First-principles data

At the SCAN level, B1 NaBr shows a volume of 25.8 Å³/atom. Experimentally, NaBr (Fm-3m) has a volume of 26.65 Å³/atom (305 K, diffraction).
At the RPBE level, Ca(OH)2 (P-3m1) shows a volume of 13.4 Å³/atom. Experiment gives Ca(OH)2 (P-3m1) a volume of 11.04 Å³/atom (diffraction).
According to BEEF-vdW, D023 Al3Hf (I4/mmm, #139) has a volume of 17.1 Å³/atom.
At the revPBE+D3 level, YNiGe3 (yttrium nickel germanide) (Cmmm, #65) shows a volume of 17.4 Å³/atom.
At the BEEF-vdW level, La2ZrS5 (Pnma) shows a volume of 22.4 Å³/atom. Measurements on it find a volume of 21.71 Å³/atom (100 K, diffraction).
According to LAK, β-NaFeO2-type GaLiS2 has a volume of 20.4 Å³/atom. When it is measured, the volume is 19.90 Å³/atom (diffraction).
According to r2SCAN0, SbSeI (Pnma) has a volume of 33.6 Å³/atom. In experiments on it, the volume is 31.15 Å³/atom (diffraction).
According to rVV10, NaV2O4 (C2/c) has a volume of 11.8 Å³/atom. Experiment gives it a volume of 11.58 Å³/atom (293 K, diffraction).
At the SCAN level, B20 RuGe (P213) shows a volume of 14.1 Å³/atom.
At the r2SCAN0 level, CsTmZnTe3 (cesium thulium zinc telluride) (Cmcm, #63) shows a volume of 36.0 Å³/atom. As measured, it has a volume of 34.86 Å³/atom (153 K, diffraction).
At the vdW-DF2 level, cubic diamond (C) shows a volume of 5.8 Å³/atom. When it is measured, the volume is 5.67 Å³/atom (323 K, diffraction).
At the DFT (PBEsol) level, BaSn2S5 (barium tin sulfide) (Pccn, #56) shows a volume of 24.8 Å³/atom. As measured, it has a volume of 25.21 Å³/atom (293 K, diffraction).
According to DFT (r2SCAN), BiSeI (Pnma, #62) has a volume of 35.1 Å³/atom. As measured, it has a volume of 32.34 Å³/atom (293 K, diffraction).
According to LAK, Cs2W3O12Te (P63, #173) has a volume of 16.5 Å³/atom. In experiments on Cs2W3O12Te (P63), the volume is 16.03 Å³/atom (296 K, diffraction).
At the r2SCAN+D3 level, MgCu2-type Pt2Tm shows a volume of 17.9 Å³/atom. As measured, it has a volume of 17.97 Å³/atom (diffraction).
According to AM05, NaCl-type BaSe has a volume of 35.7 Å³/atom. Experiment gives it a volume of 35.94 Å³/atom (diffraction).
At the revTPSS level, Ca5(PO4)3F (P63/m) shows a volume of 12.5 Å³/atom. Experimentally, Ca5(PO4)3F (P63/m) has a volume of 12.52 Å³/atom (diffraction).
According to OFR2, orthorhombic ZnGeN2 (Pna21) has a volume of 11.3 Å³/atom. In the lab, ZnGeN2 (Pna21) shows a volume of 11.40 Å³/atom (diffraction).
According to MACE-MPA-0 (a learned potential that was trained on PBE), at its own relaxed structure and not DFT's, AlBr3 (P21/c) has a volume of 44.5 Å³/atom. In experiments on it, the volume is 33.86 Å³/atom (diffraction).
According to vdW-DF-cx, cubic HgF2 has a volume of 14.3 Å³/atom. As measured, it has a volume of 14.17 Å³/atom (diffraction).
At the DFT (r2SCAN) level, crocoite (CrPbO4) shows a volume of 14.7 Å³/atom. As measured, it has a volume of 14.62 Å³/atom (diffraction).
At the HSE06+D3 level, TiRh3 (Pm-3m) shows a volume of 13.2 Å³/atom. In the lab, it shows a volume of 13.96 Å³/atom (diffraction).
At the SCAN level, Nb2K3AsSe11 (Cc, #9) shows a volume of 28.4 Å³/atom. Experiment gives it a volume of 27.76 Å³/atom (diffraction).
At the LAK level, VOCl (Pmmn, #59) shows a volume of 16.9 Å³/atom. As measured, it has a volume of 16.44 Å³/atom (diffraction).
According to MS2, Pb4FeSb6S14 (P21/c) has a volume of 23.5 Å³/atom. In experiments on it, the volume is 23.81 Å³/atom (diffraction).
According to MS2, the Pt-Hg compound PtHg2 (P4/mmm, #123) has a volume of 21.7 Å³/atom. In the lab, it shows a volume of 21.33 Å³/atom (diffraction).
At the vdW-DF2 level, hexagonal P4O10 (R3c) shows a volume of 14.7 Å³/atom. Experiment gives it a volume of 14.48 Å³/atom (diffraction).
According to HSEsol, KNbO3 (Pm-3m) has a volume of 12.4 Å³/atom. When KNbO3 (P4mm) is measured, the volume is 12.98 Å³/atom (diffraction).
At the PBE0 level, D022 Ni3V shows a volume of 10.7 Å³/atom. As measured, it has a volume of 11.31 Å³/atom (diffraction).
According to MACE-MPA-0 (a learned potential that was trained on PBE), at its own relaxed structure and not DFT's, EuF3 (europium fluoride) (Pnma, #62) has a volume of 13.2 Å³/atom. In the lab, EuF3 (Pnma) shows a volume of 12.74 Å³/atom (diffraction).
At the PBE0 level, FeI2 (iron iodide) (P-3m1, #164) shows a volume of 36.3 Å³/atom.
At the HSEsol level, ZrSiO4 (I41/amd, #141) shows a volume of 10.7 Å³/atom. Measurements on it find a volume of 10.86 Å³/atom (diffraction).